| compound | symmetry | lab value | theory | remark | cell volume per atom [Å³ per atom] |
|---|---|---|---|---|---|
| Ir8RhTi3 | P2/m, no. 10 | - | r2SCAN+rVV10 | - | 14.1 |
| AgPdCa4 | P4/mcc, no. 124 | - | SevenNet-0 (machine-learned potential) | - | 30.0 |
| PbCdRbCs | Ama2, no. 40 | - | PET-OMat-S (machine-learned potential) | - | 47.9 |
| SnGe3Se2Te2 | Cm | - | PBEsol | - | 25.1 |
| SbGaSe2Te | Pm, no. 6 | - | HSE06+D3 | - | 28.2 |
| MoV6Si | Pm-3, no. 200 | - | PET-OMAD-S (machine-learned potential) | - | 13.2 |
| CrGa2Sb2 | Ibam | - | PBEsol | - | 20.1 |
| HgLiRbKF6 | F-43m, no. 216 | - | r2SCAN | - | 14.8 |
| TaCo2Al | Fm-3m | - | SevenNet-l3i5 (machine-learned potential) | - | 13.2 |
| KAsF6 (potassium hexafluoroarsenate) | C2/m, no. 12 | KAsF6 (R-3): volume = 14.17 Å³/atom (291 K, diffraction) | r2SCAN | - | 15.0 |
| PtCo8Rh2 | C2/m, no. 12 | - | MACE-MPA-0 (machine-learned potential) | - | 12.2 |
| Mo2Ag3CuTe8 | F222, no. 22 | - | rev-vdW-DF2 | - | 30.8 |
| V2TaGe2 | P4/mbm, no. 127 | - | PET-OMAD-S (machine-learned potential) | - | 14.5 |
| Al2Si2S3O3 | P1 | - | SevenNet-l3i5 (machine-learned potential) | - | 14.7 |
| MnNi6Ga | P4/mmm | - | PBEsol | - | 10.9 |
| WTiAs2 | Pmc21, no. 26 | - | PET-OMAD-S (machine-learned potential) | - | 16.3 |
| HfV3C4 | R-3m | - | MACE-MPA-0 (machine-learned potential) | - | 9.9 |
| HgCd4S2Se3 | Cm, no. 8 | - | Stillinger-Weber (force field) | - | 26.6 |
| AgLi5O4 | C2/m, no. 12 | - | PBEsol | - | 10.1 |
| CdK2Cs2AsP | R3m, no. 160 | - | HSE06 | - | 42.7 |
| Mo4Ti | R-3m, no. 166 | - | EAM (force field) | - | 16.0 |
| Co3PtNi2 | I41/amd | - | PBEsol | - | 11.3 |
| ZrHf3O2 | Imma, no. 74 | - | PBEsol | - | 15.2 |
| CdSiP2 (cadmium silicon phosphide) | I-42d, no. 122 | - | HSE06 | - | 21.2 |
| Ag4Zr | C2/m, no. 12 | - | PBEsol | doubtful: it relaxed to a cell whose proportions differ from the given one's by over 8% | 17.5 |
| PtRh3 | I4/mmm, no. 139 | - | PET-OMat-S (machine-learned potential) | - | 14.4 |
| InLaPo2 | Amm2, no. 38 | - | HSE06 | - | 33.3 |
| CaSr2 | I4/mmm, no. 139 | - | PBEsol | - | 47.9 |
| InAl3Ga4As6Sb2 | Cm, no. 8 | - | PET-MAD-S 1.6 (machine-learned potential) | - | 25.0 |
| AgCaTeI | C2/m, no. 12 | - | rev-vdW-DF2 | - | 32.2 |
| Sr2Mg3CdSb2Bi2 | Cm, no. 8 | - | PET-OMat-S (machine-learned potential) | - | 31.9 |
| Sc3Bi2LaO9 | Cm, no. 8 | - | r2SCAN | - | 13.8 |